First-principles data

compound, symmetry, functional, cell volume per atom [Å3/atom], lab value
TbScO3, Pnma, r2SCAN+rVV10, 12.2, volume 12.39 Å³/atom (diffraction)
orthorhombic yttrium orthoferrite, -, B3LYP, 11.5, volume 11.19 Å³/atom (diffraction)
K2Ca(CO3)2, R-3m, HSE, 14.0, volume 13.80 Å³/atom (diffraction)
LuNiSi₃, "Cmmm, orthorhombic", rev-vdW-DF2, 15.7, -
hcp dysprosium, "P6₃/mmc, hexagonal", LDA, 28.4, "volume 31.53 Å³/atom (49 K, diffraction)"
InI (indium(I) iodide), "Cmcm, orthorhombic", HSE, 38.6, volume 37.20 Å³/atom (diffraction)
full-Heusler Co₂TiGa, -, r2SCAN+rVV10, 12.2, volume 12.47 Å³/atom (diffraction)
LaRhO₃ (lanthanum rhodate), "Pnma, orthorhombic", r2SCAN+D4, 12.4, "volume 12.43 Å³/atom (294 K, diffraction)"
CsCl-type CsBr, Pm-3m, r²SCAN, 40.4, -
rhombohedral bismuth(III) selenide, -, GGA-PBEsol, 28.1, volume 28.38 Å³/atom (diffraction)
NbS2Cl2, C2/m, GGA-PBEsol, 22.9, volume 21.90 Å³/atom (diffraction)
santarosaite (copper metaborate), -, RPBE, 9.4, volume 8.82 Å³/atom (diffraction)